- In3AlP3As in P3m1, -1.5% biaxial strain in the (0001) plane: r2SCAN+D4 V/N 24.2 Å³ per atom
- NaZn2AlSe4 in Aem2: HSE computed bandgap 2.21 eV
- Ti2RuNiBi2 in I-42d: HSE computed smallest valence-to-conduction band gap at the same k-point 0.853 eV, hole effective mass (harmonic mean over directions) 0.610 m₀
- LiLa2TaO6 in P21/c, at 3 GPa: GGA-PBEsol conduction-band effective mass 2.02 m₀
- ordered Si₀.₅Ge₀.₁₂₅Sn₀.₃₇₅ in #156, +1.6% biaxial strain in the (0001) plane: GFN1-xTB (tight binding) V/N 26.6 Å³ per atom
- Cd₂Be₃S₅ in #119: revTPSS hole effective mass (harmonic mean over directions) 0.488 m₀
- Ta₉Ir in #12, -1% uniaxial strain along [010]: GGA-PBEsol V/N 17.1 Å³ per atom
- ordered Y₂Co₂In₀.₅Ga₀.₅ in #5, no spin: GGA-PBEsol V/N 18.4 Å³ per atom
- PdPtS₄ in #29: r²SCAN density 6.955 g/cm^3, average nearest-neighbor distance 2.267 Å, cell length a 5.921 Å, b-axis length 11.64 Å, lattice parameter c 5.955 Å, average S-site bond length (4 nearest neighbors) 2.463 Å
- Mg2In4AlZnSn4 in I222, -0.5% biaxial strain in the (010) plane: r²SCAN V/N 24.6 Å³ per atom
- ordered ScCo₂Sn₀.₅Ge₀.₅ in #129: GGA-PBEsol bulk modulus B0 166 GPa
- Ti2Al in Cmcm: MS-PBEl density of states N(E) averaged over approximately EF ± 0.2 eV 0.856 states/eV per atom
- CrSi₂ in #70: PBEsol+DMFT long-time d-shell moment in the paramagnet (maximum over sites) 0.087 μ_B, largest unscreened (instantaneous) d-shell local moment 1.815 μ_B
- NbWRu2Ni2 in Imm2: TM computed bandgap 0.00 eV
- ZrCo₇ in #187: PBEsol+SOC density of states N(E) averaged over approximately EF ± 0.2 eV 1.135 states/eV per atom, max. atomic spin moment ms 1.511 μ_B, maximum magnitude of the site-projected orbital moment 0.075 μ_B
- Mo4RhPt2Ni in Amm2: GGA-PBEsol V/N 14.3 Å³ per atom
- pyrite-type PbO₂, +0.5% biaxial strain in the (001) plane: GGA-PBEsol energy difference ΔE with respect to the unstrained lattice 0.289 meV atom⁻¹, mean in-plane stress (negative in compression) 0.995 GPa
- UIr in P21/c, +4.5% uniaxial strain along [010]: GGA-PBEsol density of states N(E) averaged over approximately EF ± 0.4 eV 2.475 states/eV per atom, spin polarization around the Fermi energy 45.99 %, max. atomic spin moment ms 1.253 μ_B, energy difference ΔE with respect to the unstrained lattice 7.129 meV atom⁻¹, uniaxial normal stress (compression negative) 2.739 GPa; vs lab value: unstrained UIr (P21/c): ordered moment 0.6 μB (for U)
- Mn₂FeCoC₄ in #82: GGA-PBEsol density of states N(E) averaged over approximately EF ± 0.2 eV 0.430 states/eV per atom, spin polarization around the Fermi energy -90.32 %, max. atomic spin moment ms 0.658 μ_B
- CaBi2TiO6 in R3, at 8 GPa: RS-DDH computed bandgap 4.20 eV
- CuAu-type NiPt, +1.5% shear strain between [001] and [100]: r²SCAN average nearest-neighbor distance 2.607 Å, shortest Ni nearest-neighbour distance 2.607 Å, maximum distance from Ni to its first-shell neighbors 2.707 Å
- LaY3Ag4O4 in I4mm, +2% biaxial strain in the (100) plane, other dimensions held: r²SCAN average nearest-neighbor distance 2.460 Å, shortest Y nearest-neighbour distance 2.230 Å, maximum distance from Y to its first-shell neighbors 2.238 Å
- Cu₄S in #114: SevenNet-l3i5 (machine-learned potential) (remark: doubtful) V/N 13.1 Å³ per atom
- In₈N₇Sb in #115: GGA-PBEsol V/N 17.2 Å³ per atom
- NiBiNO in #129, at 3 GPa: GGA-PBEsol V/N 12.8 Å³ per atom
- Ga₄Al₂AsSb₅ in #5, +0.5% biaxial strain in the (001) plane: HSE cell length a 13.63 Å, b-axis length 6.097 Å, lattice parameter c 8.569 Å, density 5.005 g/cm^3, average nearest-neighbor distance 2.584 Å, shortest Sb nearest-neighbour distance 2.638 Å
- Hf₂Ti₂SnS₁₀ in #12, +2.4% biaxial strain in the (100) plane, other dimensions held: r2SCAN+D3(BJ) conduction-band effective mass 0.85 m₀
- CaPdAs in P-6m2: PET-MAD-S 1.6 (machine-learned potential) bulk modulus B0 62 GPa
- AgFeClBr₃ in #1: BLYP max. atomic spin moment ms 3.620 μ_B
- Ca₄TiRuO₈ in #65: MACE-MPA-0 (machine-learned potential) lowest optical phonon frequency at Γ (imaginary shown as negative) -146.4 cm-1
- MgS in #186, started as P63mc: GGA-PBEsol lowest optical phonon frequency at Γ (imaginary shown as negative) 59.35 cm-1, average ε∞ 4.117, directionally averaged long-wavelength refractive index 2.029, signed birefringence (nε − nω) 0.013; vs lab value: MgS (halite type, Fm-3m): refractive index 2.272 (at 589 nm); MgS (rock salt, Fm-3m): electronic permittivity 5.1
- ordered GeS₀.₂₅Se₀.₂₅Te₀.₅ in #12: HSE computed smallest valence-to-conduction band gap at the same k-point 0.392 eV